First-principles data

Formula	Symmetry	System	experiment	Functional	Remark	Result
W4AlC2As	P-6m2	-	-	MACE-MPA-0 (machine-learned potential)	-	E_form -0.01 eV atom⁻¹
monoclinic nickel diphosphide	-	-	volume 14.59 Å³/atom (diffraction)	vdW-DF-cx	-	volume per atom 14.4 Å³ per atom
As4Se4IBr3	Cm	-	-	HSE06+D3(BJ)	-	B0 25 GPa
Ga3B2As4Sb	Imm2	-	-	r²SCAN	-	E_form -0.08 eV atom⁻¹
InGa5BAs7	R3m	+1.5% uniaxial strain along [0001]	-	HSE	-	volume per atom 22.6 Å³ per atom
AgAsO3	C2/m	-	-	mBJ	doubtful	directionally averaged hole effective mass (harmonic mean) 1.517 mₑ
PtPdNi2Si2	P3m1	-	-	PET-OMat-S (machine-learned potential)	-	E_form -0.47 eV atom⁻¹
Sn5Ge4Si3	Cm	-	-	PET-OMat-S (machine-learned potential)	-	volume per atom 27.9 Å³ per atom